Calculated properties

Compound & Symmetry & Case & Theory & Remark & Result & measured \\
\hline
Zn$_4$S$_2$SeTe & R3m & - & PET-OMAD-S (machine-learned potential) & - & atomic volume 22.1 Å3/atom & - \\
CaZnAsI & R3m & - & PBE & - & electron effective mass m* 0.11 m₀ & - \\
HfWNb₂O₈ (hafnium tungsten niobium oxide) & Cmm2, No. 35 & - & PBE & doubtful: it includes the strain energy of another functional's geometry & formation enthalpy -2.54 eV/atom & - \\
monoclinic hafnium dioxide & P2$_1$/c & -1.5% [010] uniaxial strain & PET-OMAD-S (machine-learned potential) & - & atomic volume 11.3 Å3/atom & unstrained HfO2 (P21/c): volume 11.53 Å³/atom (diffraction) \\